First-principles data

LAK predicts that Th7Rh3 (space group P63mc) has a volume per atom of 29.0 Å³/atom. As measured, it has a volume of 27.40 Å³/atom (diffraction).
optB86b-vdW predicts that tetragonal calcium tungsten oxide (space group #88) has a bulk modulus of 82 GPa. As measured, it has a bulk modulus of 74 GPa (scheelite, powder, ADXRD in diamond-anvil cell).
vdW-DF2 gives α-ThSi2-type lanthanum disilicide a formation energy of -0.44 eV atom⁻¹. Measurements on it find a formation enthalpy of -0.642 eV/atom (298 K).
PBE gives cubic yttrium dialuminide (space group #227) an aggregate shear modulus of 61.1 GPa, an orientation-averaged Young's modulus of 146 GPa, a ν (polycrystalline) of 0.196, a C11 of 172 GPa, a C12 of 34.1 GPa and a C13 of 34.1 GPa. Measurements on it find a C11 of 171 GPa.
B3LYP gives double perovskite Ca<sub>2</sub>AlTaO<sub>6</sub> (remark: of the electrons alone, at long wavelengths) a refractive index (RI) of 1.95 and a n<sub>max</sub> − n<sub>min</sub> of 0.0128.
revPBE gives orthorhombic molybdenum tribromide (space group #59) (remark: it relaxed far from the starting structure) a lattice parameter a of 6.200 Å, a cell length b of 15.351 Å and a unit-cell parameter c of 8.900 Å. Experiment gives it a = 6.077, b = 11.442, c = 6.605 Å (X-ray diffraction, on the paper's own axes).
HSE06 predicts that nine-layer rhombohedral barium ruthenate has a computed energy gap of 0.37 eV.
rVV10 predicts that K3Ta2AsSe11 (space group Cc) has a lattice parameter a of 15.102 Å, a cell length b of 12.999 Å, a unit-cell parameter c of 10.001 Å and a lattice parameter β of 100.67 degrees.
B3LYP predicts that tetragonal manganese distannide (space group #140) has a volume per atom of 24.6 Å³/atom. When MnSn2 (I4/mcm) is measured, the volume is 19.94 Å³/atom (157 K, diffraction).
r2SCAN+rVV10 predicts that AlB2-type manganese diboride has a lattice parameter a of 3.002 Å and a unit-cell parameter c of 3.008 Å. As measured, MnB2 (P6/mmm) has a = 3.006, c = 3.038 Å (powder, 300 K, X-ray diffraction).
LDA gives pyrite-type silicon diphosphide a volume per atom of 15.1 Å³/atom. Measurements on it find a volume of 15.28 Å³/atom (diffraction).
PBE gives rock-salt lead(II) telluride an aggregate shear modulus of 24.0 GPa, an orientation-averaged Young's modulus of 59.7 GPa, a ν (polycrystalline) of 0.242, a C11 of 104 GPa, a C12 of 5.6 GPa and a C13 of 5.6 GPa. When PbTe (Fm-3m) is measured, the shear modulus is 22 GPa (cubic, 293 K, polycrystal average from single-crystal data), the Young's modulus is 58 GPa, the Poisson's ratio is 0.26, the C11 is 108 GPa (303.2 K, measured by Houston et al.) and the C12 is 7.7 GPa (300 K).
r2SCANh gives orthorhombic Rb<sub>3</sub>Ti<sub>3</sub>O(PO<sub>4</sub>)<sub>3</sub>(P<sub>2</sub>O<sub>7</sub>) (space group #29) (at the r2SCAN geometry) a computed energy gap of 3.97 eV. In experiments on it, the band gap is 3.54 eV (orthorhombic, UV-Vis diffuse reflectance).
revPBE predicts that 6H-Ba<sub>3</sub>ZnSb<sub>2</sub>O<sub>9</sub> has a volume per atom of 15.3 Å³/atom. Experimentally, Ba3ZnSb2O9 (P63/mmc) has a volume of 14.29 Å³/atom (diffraction).
r2SCANh predicts that rock-salt scandium mononitride (space group #225) has a volume per atom of 11.3 Å³/atom. In the lab, it shows a volume of 11.46 Å³/atom (diffraction).
PBE+D3 predicts that cubic perovskite BTO has a bulk modulus of 171 GPa. When it is measured, the bulk modulus is 200 GPa (cubic perovskite).
PBE gives tetragonal Zr<sub>2</sub>Ga (space group #140) a formation energy of -0.47 eV atom⁻¹. Measurements on it find a formation enthalpy of -160 kJ/mol (give or take 0.022, by direct synthesis calorimetry).
BEEF-vdW predicts that Ta2NiS5 (space group Cmcm) has a lattice parameter a of 3.441 Å, a cell length b of 13.020 Å and a unit-cell parameter c of 15.240 Å. In experiments on Ta2NiS5 (Cmcm), a = 3.415, b = 12.146, c = 15.097 Å (orthorhombic, earlier experimental structure determination, on the paper's own axes).
r2SCAN+rVV10 predicts that monazite samarium orthophosphate (remark: 4f levels left out) has a computed direct band gap of 6.50 eV.
PBE predicts that rhombohedral CsGeBr3 (space group R3m) has a formation energy of -1.14 eV atom⁻¹.
HSE06 gives trigonal ferrous bromide (space group #164) a formation energy of -1.02 eV atom⁻¹. In experiments on FeBr2 (P-3m1), the formation enthalpy is -250 kJ/mol (trigonal).
r2SCAN gives gray antimony (Sb) a C33 of 31.6 GPa, a C44 of 30.1 GPa and a C66 of 35.6 GPa. Experimentally, it has a C33 of 45 GPa (single crystal, 295 K), a C44 of 39.5 GPa (single crystal, 298 K) and a C66 of 34.2 GPa (single crystal, 298 K).
revPBE predicts that rock-salt europium(II) oxide has a volume per atom of 16.7 Å³/atom. Measurements on EuO (Fm-3m) find a volume of 17.01 Å³/atom (diffraction).
HSE06+D3 gives zinc-blende mercuric selenide (remark: without LO-TO splitting) a highest-frequency Γ mode without LO–TO splitting of 133 cm⁻¹. In experiments on it, the highest zone-centre phonon is 133 cm⁻¹ (90 K, Raman scattering).
LAK gives trigonal rubidium hexafluorozirconate (space group #164) a volume per atom of 16.8 Å³/atom. In the lab, it shows a volume of 17.60 Å³/atom (diffraction).
r2SCAN+D4 gives cubic Co<sub>2</sub>TiSi (space group #225) a formation energy of -0.71 eV atom⁻¹. Experimentally, Co2TiSi (Fm-3m) has a formation enthalpy of -245.6 kJ/mol (powder, 298 K, high-temperature direct synthesis calorimetry).
HSEsol, Reuss's bound, as under hydrostatic pressure gives α-arsenic tritelluride a bulk modulus of 24 GPa. When it is measured, the bulk modulus is 24 GPa (powder, high-pressure X-ray diffraction).
PBE+D3 gives cubic Laves phase LuAl<sub>2</sub> (space group #227) a formation energy of -0.50 eV atom⁻¹.
HSE06+D3 gives spinel cadmium chromite (remark: of the electrons alone, at long wavelengths) a refractive index (RI) of 2.11 and a n<sub>max</sub> − n<sub>min</sub> of 0.000.
rev-vdW-DF2 gives CeB4 (space group P4/mbm) a volume per atom of 10.4 Å³/atom. In the lab, it shows a volume of 10.64 Å³/atom (diffraction).
PBEsol, at 300 K with vibrations, on the crystal relaxed again in that predicts that zinc-blende ZnSe has a volume per atom of 22.5 Å³/atom. Experiment gives it a volume of 22.76 Å³/atom (diffraction).
r2SCAN predicts that rock-salt EuTe (space group Fm-3m) has a longitudinal elastic wave velocity of 3.24 km s⁻¹, a shear-wave speed of 1.96 km s⁻¹ and a θ<sub>D</sub> of 192 K. When it is measured, the Debye temperature is 189 K (NaCl type, from elastic constants).